silicon carbide [Cm] by non-SCC DFTB (tight binding) (remark: doubtful: it relaxed to a cell whose proportions differ from the given one's by over 8%) => atomic volume 12 A^3/atom [expt.: SiC (R3m): volume 10.33 Å³/atom (diffraction)]
HfGeO4 [Cmmm] by r2SCAN => atomic volume 11 A^3/atom [expt.: HfGeO4 (I41/a): volume 10.34 Å³/atom (diffraction)]
rhombohedral barium titanium oxide [R3m] by RPBE => atomic volume 14 A^3/atom [expt.: volume 12.83 Å³/atom (diffraction)]
MgCd$_2$Zn$_3$Se$_6$ [P31m] by PBE (remark: doubtful: the cell isn't fully relaxed) => atomic volume 26 A^3/atom